{"formula": "1T-stannic sulfide", "xc": "r²SCAN+D3(BJ)", "mean atomic volume [Å^3/atom]": 23.0}
{"formula": "Hf₂GeSiO₈", "sg": "P-4m2", "xc": "LDA", "harmonic mean of the directional hole effective masses [m₀]": 3.443}
{"formula": "Sc2TiZnN", "sg": "P4/mmm", "xc": "PBEsol", "density of states N(E) averaged over approximately EF ± 0.2 eV [states/eV per atom]": 0.486}
{"formula": "Pb2HgS2Cl2", "sg": "C2/m", "case": "+3% biaxial strain in the (001) plane, other dimensions held", "xc": "r²SCAN", "harmonic mean of the directional hole effective masses [m₀]": 1.787, "energy relative to the unstrained structure [meV/atom]": 9.920, "average of the two in-plane principal stresses (tension taken as positive) [GPa]": 1.768}
{"formula": "Zr₄Ta₄TeSe₃", "sg": "I4mm", "xc": "HSE06+D3(BJ)", "density of states N(E) averaged over approximately EF ± 0.4 eV [states/eV per atom]": 0.438}
{"formula": "PbTiAs₂O₈", "sg": "C2/m", "case": "+4.5% biaxial strain in the (010) plane, other dimensions held", "xc": "MGGAC", "remark": "doubtful", "harmonic mean of the directional hole effective masses [m₀]": 2.548}
{"formula": "S (elemental sulfur)", "sg": "P2₁/c", "xc": "rev-vdW-DF2", "mean atomic volume [Å^3/atom]": 23.9, "measured": "volume = 24.30 Å³/atom (diffraction)"}
{"formula": "PbH₄", "sg": "C2/c", "case": "at 2 GPa", "xc": "WC", "computed electronic band gap [eV]": 3.22}
{"formula": "ZnPb3S3Se", "sg": "Pmmm", "xc": "PET-MAD-S 1.6 (machine-learned potential)", "remark": "without LO-TO splitting", "highest phonon wavenumber at q = 0 (without LO–TO splitting) [cm-1]": 247}
{"formula": "Zr₄S₅Te₃", "sg": "Pm", "xc": "vdW-DF-C09", "density of states N(E) averaged over approximately EF ± 0.4 eV [states/eV per atom]": 0.194}
{"formula": "HfZr₃Sn₂As₂", "sg": "P3m1", "xc": "SevenNet-0 (machine-learned potential)", "remark": "without LO-TO splitting", "highest phonon wavenumber at q = 0 (without LO–TO splitting) [cm-1]": 198}
{"formula": "Mg₃CdF₈", "sg": "Cmmm", "case": "+3% biaxial strain in the (100) plane", "xc": "PBEsol", "energy relative to the unstrained structure [meV/atom]": 12.02, "average of the two in-plane principal stresses (tension taken as positive) [GPa]": 5.604}
{"formula": "AlBPSb", "sg": "Pm", "case": "-3% biaxial strain in the (001) plane, other dimensions held", "xc": "HSE06", "remark": "doubtful: the k-mesh, or the interpolation on it, may be too coarse", "density of states N(E) averaged over approximately EF ± 0.2 eV [states/eV per atom]": 0.104}
{"formula": "zeta-Ta₄C₃", "sg": "R-3m", "xc": "r²SCAN", "density of states N(E) averaged over approximately EF ± 0.2 eV [states/eV per atom]": 0.221, "Voigt–Reuss–Hill shear modulus [GPa]": 185.7, "isotropic Young's modulus in the Voigt–Reuss–Hill (VRH) scheme [GPa]": 462.1, "elastic stiffness c11 [GPa]": 575.3, "elastic stiffness c12 [GPa]": 164.8, "elastic stiffness c13 [GPa]": 171.0}
{"formula": "CaAg₂", "sg": "P6/mmm", "xc": "PBEsol", "bulk elastic modulus [GPa]": 50}
{"formula": "α-plumbous oxide", "sg": "P4/nmm", "xc": "HISS", "electron effective mass [m₀]": 0.33}